NbTaCN (space group P3m1), F substituting for N (FN), with 11.1% fluorine and -2.4% equibiaxial strain parallel to (0001) in the ordered crystal's frame
functional: PBE
density of states within about 0.4 eV of the Fermi level: 0.507 states/eV per atom

rock-salt zinc oxide (space group Fm-3m)
functional: PBEsol+D3(BJ)
volume: 9.6 Å³ per atom
expt.: ZnO (P63mc): volume = 11.90 Å³/atom (293 K, diffraction)

AgAu(11-20) (space group R-3m), thickness t = 5.8 Å
functional: PET-OMAD-S (machine-learned potential)
surface energy: 1.22 J/m²

CuInSe2 (space group Pmn21), (100) surface, 8.3 Å film
functional: PBE+D3(BJ)
electron affinity: 4.51 eV
expt.: CuInSe2 (I-42d): electron affinity = 4.58 eV

SnZrSiGeO8 (space group Pmmm)
functional: PBEsol
hole mass (harmonic mean over directions): 2.089 m_e
highest zone-centre vibration of the computed cell: 865.0 cm⁻¹

Al2NiCo(1 1 0) (space group P4/mmm), thickness t = 6.0 Å
functional: PBEsol
mean distance to the nearest neighbour: 2.420 Å
distance between the film's outermost nuclei: 4.196 Å
shortest distance between two atoms: 2.376 Å

SnZrMg4O8 (space group P2/m), Bi substituting for Mg (BiMg) (site 2 of 2), x_Bi = 12.5%
functional: r2SCAN
lattice constant a: 5.277 Å
lattice constant b: 3.165 Å
lattice constant c: 10.05 Å
mean distance from the doped site to its 6 nearest neighbours: 2.388 Å
change in volume per atom: 6.602 %

AlIn2As2Sb (space group Imm2), neutral vacant Al site (VAl), 30-atom simulation cell
functional: PBE
remark: doubtful: the moment doesn't fit the electron count, so bands are partly filled on this k-mesh
net spin moment of the cell: 1.153 μB
largest spin moment on one atom: 0.113 μB

t-zirconia(1 0 0), thickness t = 10.8 Å
functional: RPBE
electron affinity: 2.11 eV
expt.: ZrO2 (phase not stated): electron affinity = 2.5 eV

ScAlN2 (space group P4/mmm), (110) surface, 6.5 Å film
functional: PBE
surface energy: 1.02 J/m²

zirconium titanate (ZrTiO4) (space group C2/m), (1 1 0)-oriented surface, thickness t = 7.4 Å
functional: r²SCAN+D3(BJ)
remark: doubtful: it includes the strain energy of another functional's geometry
surface energy: 0.95 J/m²

ZnMgSi2N4 (space group Pc), neutral vacant Si site (VSi) (site 1 of 2), 32 atoms per supercell, pure elements as reference
functional: LDA
remark: doubtful: it includes the strain energy of another functional's geometry
formation energy: 12.33 eV

AlBSb2 (space group R3m), Ge substituting for B (GeB), 1/7 substitution
functional: r2SCAN
density of states within about 0.4 eV of the Fermi level: 0.118 states/eV per atom

ZnSrBaAs2 (space group P3m1)
functional: PET-OMat-S (machine-learned potential)
formation energy: -0.81 eV per atom

NaCdP (space group P63mc), In substituting for Cd, 1 in 8
functional: r2SCAN
remark: doubtful: the moment doesn't fit the electron count, so bands are partly filled on this k-mesh
net spin moment of the cell: 0.778 μB
largest spin moment on one atom: 0.142 μB

2H-aluminum phosphide, neutral P self-interstitial (P_i), 36-atom simulation cell
functional: PBE
remark: doubtful
calculated widest gap near the Fermi level: 0.830 eV
expt.: undoped AlP (F-43m): band gap = 2.5 eV